First-principles data

N$_{4}$PbSi$_{2}$ in Cc by PBE+D3(BJ) => calculated minimum direct energy gap 1.171 eV
wurtzite ZnSe in P63mc by PBE0@PBE => calculated minimum direct energy gap 3.210 eV [lab value: band gap = 2.8 eV (wurtzite)]
CdO$_{2}$Pb in P4/nmm by HSE06@PBE => calculated minimum direct energy gap 2.545 eV
BiGeSbTe4, ultrathin sheet, +1% biaxial strain in its plane by revPBE => calculated minimum direct energy gap 0.453 eV
KPb2Br5 in I4/mcm by PBE => calculated minimum direct energy gap 3.159 eV [lab value: KPb2Br5 (monoclinic, P21/c): optical gap = 3.46 eV (optical absorption edge)]
Ge$_{2}$N$_{4}$Sn in R3m by PBE0 => calculated minimum direct energy gap 2.654 eV
AlGa$_{3}$O$_{8}$Zn$_{2}$ in R$\bar{3}$m, +0.75% biaxial strain in the (0001) plane by PBE0@PBE => calculated minimum direct energy gap 5.348 eV
Mn2P2S3Se3 in Cm, -1.5% biaxial strain in the (001) plane by rSCAN => calculated minimum direct energy gap 1.416 eV
TiSiO4 in P63mc by PBE (remark: doubtful) => calculated minimum direct energy gap 3.998 eV
SiO2 in I-42d by r²SCAN0 => calculated minimum direct energy gap 8.899 eV [lab value: SiO2 (P42/mnm): optical gap = 8.75 eV (single crystal, 290 K, optical absorption threshold)]
AlInN$_{2}$ in Pmn2$_{1}$ by HSE06 => calculated minimum direct energy gap 2.155 eV [lab value: Al0.5In0.5N (alloy, wurtzite, P63mc): optical gap = 2.56 eV (film, sputtered on sapphire, degenerate n-type 10^20-10^21 cm-3, Burstein-Moss shifted)]
Al$_{2}$GaInN$_{4}$ in P$\bar{4}$2m, -1% uniaxial strain along [100] by HSE06@PBE => calculated minimum direct energy gap 2.903 eV
F$_{4}$K$_{2}$OTe in Cmcm, at 5 GPa by SCAN => calculated minimum direct energy gap 5.127 eV
defect chalcopyrite ZnGa2S4 in I-4, -1% biaxial strain in the (001) plane by r²SCAN => calculated minimum direct energy gap 2.961 eV
rock salt MgS in Fm$\bar{3}$m by PBE => calculated minimum direct energy gap 3.309 eV
hexagonal CdTe by PBE+D3(BJ) => calculated minimum direct energy gap 0.605 eV [lab value: CdTe (P63mc): band gap = 1.47 eV (film, UV-Vis absorption)]
CaSrTi2O6 in Amm2, -1% biaxial strain in the (001) plane by PBE0 => calculated minimum direct energy gap 4.731 eV
Cu$_{2}$LiNaO$_{4}$ in P$\bar{1}$ by PBE+D3(BJ) => calculated minimum direct energy gap 0.934 eV
CaO$_{6}$SrZr$_{2}$ in Cmmm by WC => calculated minimum direct energy gap 3.215 eV
As$_{2}$STe$_{2}$ in R3m, on the lattice of Sb2STe2 by PBEsol+D3(BJ) => calculated minimum direct energy gap 0.523 eV
TlScS2 in P63/mmc by AM05 => calculated minimum direct energy gap 1.565 eV
Hf$_{2}$O$_{8}$SiTi in I$\bar{4}$m2, -1.2% uniaxial strain along [110] by GLLB-SC => calculated minimum direct energy gap 6.398 eV
O$_{2}$Ti in P6$_{2}$22, +1.5% shear strain between [1-100] and [11-20] by LDA => calculated minimum direct energy gap 3.451 eV [lab value: unstrained O2Ti (anatase, I41/amd): smallest direct gap = 3.5 eV]
rock salt PbTe, -1% uniaxial strain along [001] by HSE06@PBE => calculated minimum direct energy gap 1.116 eV [lab value: unstrained PbTe (rocksalt, Fm-3m): smallest direct gap = 0.32 eV (300 K, direct)]
cubic AlP by GW (G₀W₀@PBE) => calculated minimum direct energy gap 4.203 eV [lab value: smallest direct gap = 3.63 eV (zincblende, 4 K, optical)]
WMoO6, sheet by PBE => calculated minimum direct energy gap 2.260 eV
Ge3Si13 in Pm by PBEsol => calculated minimum direct energy gap 0.589 eV
zinc blende InP in F$\bar{4}$3m by RPBE => calculated minimum direct energy gap 0.449 eV [lab value: band gap = 1.35 eV (sphalerite, at Γ)]
Cl$_{2}$Pb in P4$_{2}$/mnm by MS2 => calculated minimum direct energy gap 3.263 eV [lab value: Cl2Pb (orthorhombic, Pnma): band gap = 4.86 eV (5 K, from n=1 and n=2 excitons, assumed hydrogenic, exciton series)]
beta-Ge$_{3}$N$_{4}$ by PBEsol => calculated minimum direct energy gap 1.843 eV
BeSiAs2 in R3m by HSE03 => calculated minimum direct energy gap 0.825 eV
Al$_{2}$N$_{7}$Sc$_{5}$ in C2/m, -1% biaxial strain in the (001) plane by PBEsol => calculated minimum direct energy gap 1.188 eV